Computed values

Within DFT-PBEsol, Fe2Se3O12 (P21/c) (remark: not the ground state) is found to have a magnetic moment per atom of 0.59 Bohr magnetons per atom.
Within DFT-r2SCAN, Co4Ag3 (R-3m) (+0.75% uniaxial strain along [11-20]) is found to have a lattice parameter c of 46.20 Å, a mass density of 9.668 g/cm^3, an avg. NN distance r$_{NN}$ of 2.510 Å, a smallest first-neighbour distance of silver of 2.677 Å, a maximum first-shell bond length around silver of 2.971 Å and an average transverse strain of -0.254 %.
BaCuBiS$_{3}$ (P2$_{1}$/m, No. 11) was studied in TASK, where its calculated band-gap energy equals 1.56 eV.
YSc$_{3}$BN$_{5}$ (Imm2, No. 44) was studied in DFT-r2SCAN, where its median of the optical transition energies equals 3.357 eV.
Within rev-vdW-DF2, HgB2C8N8 (P-3m1) (on the lattice of ZnB2C8N8) is found to have an elastic modulus C$_{33}$ of 48.91 GPa, an elastic modulus C$_{44}$ of 9.16 GPa and a Poisson's ratio ν$_{H}$ in the Hill approximation of 0.416.
Within DFT-r2SCAN, Zn$_{5}$HgS$_{6}$ (P1, No. 1) is found to have an optical absorption threshold at 10 per micron of 2.925 eV, a reflectance R at λ = 589 nm of 25.94 %, a real refractive index (589 nm) of 3.074, an extinction coefficient k at 589 nm of 0.077, a real refractive index (193 nm) of 2.139 and an extinction coefficient k at 193 nm of 2.059.
Within DFT-PBEsol, Ti$_{2}$IrRhCo$_{2}$Al$_{2}$ (P$\bar{4}$m2, No. 115) is found to have a mean atomic volume of 13.1 Å3/atom.
SbO$_{2}$ (I4$_{1}$/amd, No. 141) was studied in HSE12, where its mean density of states in a window of roughly ±0.2 eV centred on E$_{F}$ equals 0.133 states/eV per atom.
Within DFT-PBEsol, ScV$_{2}$B$_{6}$ (P6/mmm, No. 191) (P6/mmm order with 42% unlike pairs) is found to have a mean density of states in a window of roughly ±0.4 eV centred on E$_{F}$ of 0.296 states/eV per atom, a shear modulus (VRH average) of 250.9 GPa, a Hill Young's modulus E$_{H}$ of 569.9 GPa, an elastic modulus C$_{11}$ of 651.7 GPa, an elastic modulus C$_{12}$ of 85.91 GPa and an elastic modulus C$_{13}$ of 112.4 GPa.
Within DFT-r2SCAN, Ba$_{3}$NaTa$_{4}$Ir$_{4}$ (I4mm, No. 107) is found to have a mean atomic volume of 26.5 Å3/atom.
YPd$_{2}$Pb$_{2}$ (I4/mmm, No. 139) was studied in DFT-HSE06, where its mean density of states in a window of roughly ±0.2 eV centred on E$_{F}$ equals 0.409 states/eV per atom.
V$_{3}$Ru$_{4}$Zn (R$\bar{3}$m, No. 166) was studied in r²SCAN+SOC, where its E$_{f}$ equals -0.38 eV atom⁻¹.
C$_{14}$H$_{20}$CuF$_{12}$N$_{2}$O$_{2}$ (P2/c, No. 13) was studied in PBEsol+DMFT, where its largest lasting magnetic moment of any d shell in the paramagnetic regime equals 0.781 Bohr magnetons and its maximum instantaneous local moment of a d shell equals 0.899 Bohr magnetons.
SiH$_{8}$ (I$\bar{4}$m2, No. 119) (at 2 GPa) was studied in GW (G0W0@r²SCAN), where its calculated minimum direct band gap equals 10.56 eV.
Within DFT-PBEsol, GeSi$_{3}$C$_{3}$ (R3m, No. 160) (at 10 GPa) is found to have a mean density of states in a window of roughly ±0.4 eV centred on E$_{F}$ of 0.200 states/eV per atom.
CeN (Fm-3m) (+0.5% biaxial strain in the (111) plane) was studied in PBEsol+D3(BJ)+SOC, where its mean density of states in a window of roughly ±0.2 eV centred on E$_{F}$ equals 1.632 states/eV per atom and its Fermi-surface average of v$_{F}$ equals 1.744 10⁵ m/s.
Pb$_{2}$SnNb$_{3}$O$_{9}$ (Cmmm, No. 65) was studied in MACE-MPA-0 (machine-learned potential), where its E$_{f}$ equals -2.04 eV atom⁻¹.
Within PET-MAD-S 1.6 (machine-learned potential), Al3Y3AgCuIn (P-6) is found to have a shear modulus (VRH average) of 45.33 GPa, a Hill Young's modulus E$_{H}$ of 113.8 GPa, an elastic modulus C$_{11}$ of 128.6 GPa, an elastic modulus C$_{12}$ of 51.84 GPa, an elastic modulus C$_{13}$ of 55.52 GPa and an elastic modulus C$_{33}$ of 113.6 GPa.
Si$_{3}$N (Cmmm, No. 65) (at 1.5 GPa) was studied in HSEsol, where its calculated band-gap energy equals 0.00 eV.
ZrFeSb (P6$_{3}$mc, No. 186) was studied in SevenNet-0 (machine-learned potential), where its lowest zone-center optical phonon frequency (negative if imaginary) equals 93.81 cm^-1.
Within DFT (LDA), WPt$_{3}$ (P4/mmm, No. 123) (on the lattice of WNi3) is found to have a mean density of states in a window of roughly ±0.2 eV centred on E$_{F}$ of 0.546 states/eV per atom and a Fermi-surface average of v$_{F}$ of 6.500 10⁵ m/s.
Within TASK, In3AlP3As (P3m1) (-1.5% biaxial strain in the (0001) plane) is found to have a calculated band-gap energy of 1.71 eV.
Within SOGGA, TiNb2AlC2 (P63/mmc) is found to have an E$_{f}$ of -0.73 eV atom⁻¹.
P (R$\bar{3}$m, No. 166) (+2.4% uniaxial strain along [0001]) was studied in HSE06+D3, where its a-axis length equals 8.390 Å, its lattice parameter c equals 11.44 Å, its mass density equals 1.770 g/cm^3, its avg. NN distance r$_{NN}$ equals 2.177 Å, its smallest first-neighbour distance of phosphorus equals 2.177 Å and its maximum first-shell bond length around phosphorus equals 2.178 Å. In experiments on unstrained P (yellow, I-43m), the density is 1.83 g/cm³ (288 to 293 K).
CuBS$_{2}$ (P2$_{1}$, No. 4) (-0.75% uniaxial strain along [001]) was studied in DFT-HSE06, where its calculated band-gap energy equals 2.18 eV. Measurements on unstrained CuBS2 (I-42d) find a band gap of 3.61 eV (powder, UV-Vis diffuse reflectance).
Within optB88-vdW, Fe$_{2}$Co$_{2}$Pd$_{4}$As$_{3}$P (Fmm2, No. 42) (+1.2% shear strain between [010] and [001]) is found to have a mean density of states in a window of roughly ±0.4 eV centred on E$_{F}$ of 0.835 states/eV per atom.
Within DFT-r2SCAN, NbRh (P4/mmm) is found to have a Debye temperature from elastic wave velocities of 375.1 K.
Within DFT-r2SCAN, SnSi$_{7}$C$_{2}$ (Cm, No. 8) (-1.6% biaxial strain in the (001) plane) is found to have a mean density of states in a window of roughly ±0.2 eV centred on E$_{F}$ of 0.037 states/eV per atom, an E(ε) − E(0) of 6.737 meV/atom and a mean biaxial stress (tension positive) of -4.002 GPa.
Within r²SCAN+rVV10, SnClI (Pnma, No. 62) (+1% uniaxial strain along [010], other dimensions held) is found to have an E(ε) − E(0) of 0.240 meV/atom and a σ (uniaxial, tension positive) of 0.377 GPa.
Within SevenNet-l3i5 (machine-learned potential), YAlO$_{2}$S (P4mm, No. 99) is found to have a shear modulus (VRH average) of 65.53 GPa, a Hill Young's modulus E$_{H}$ of 164.9 GPa, an elastic modulus C$_{11}$ of 229.4 GPa, an elastic modulus C$_{12}$ of 97.96 GPa, an elastic modulus C$_{13}$ of 58.52 GPa and an elastic modulus C$_{33}$ of 162.6 GPa.
U$_{4}$B$_{3}$C$_{5}$ (Pmm2, No. 25) (+2.4% uniaxial strain along [100]) was studied in rVV10+SOC, where its mean density of states in a window of roughly ±0.4 eV centred on E$_{F}$ equals 1.394 states/eV per atom.
Within PET-MAD-S 1.6 (machine-learned potential), WRh$_{3}$ (Pm$\bar{3}$m, No. 221) is found to have a shear modulus (VRH average) of 139.6 GPa, a Hill Young's modulus E$_{H}$ of 354.6 GPa, an E − E(P63/mmc) of 51.16 meV/atom, a Poisson's ratio ν$_{H}$ in the Hill approximation of 0.270, a polycrystalline longitudinal sound velocity of 5.531 km s⁻¹ and an isotropic aggregate V$_{S}$ of 3.103 km s⁻¹.